{"compound": "K₂Pt₃O₄", "space_group": "R3̄m, #166", "method": "r2SCAN meta-GGA", "net spin moment [μ_B/atom]": 0.00}
{"compound": "Na2ZnSiTe4", "space_group": "I-4", "method": "r2SCAN+rVV10", "net spin moment [μ_B/atom]": 0.00}
{"compound": "LiInF₄", "space_group": "Pbcn, #60", "method": "r2SCAN+rVV10", "net spin moment [μ_B/atom]": 0.00}
{"compound": "Mn3As2", "space_group": "Pn-3m", "method": "r2SCAN meta-GGA", "net spin moment [μ_B/atom]": 0.00, "experiment": "Mn3As2 (C2/m): saturation moment per atom 0.1938 μB (magnetometry)"}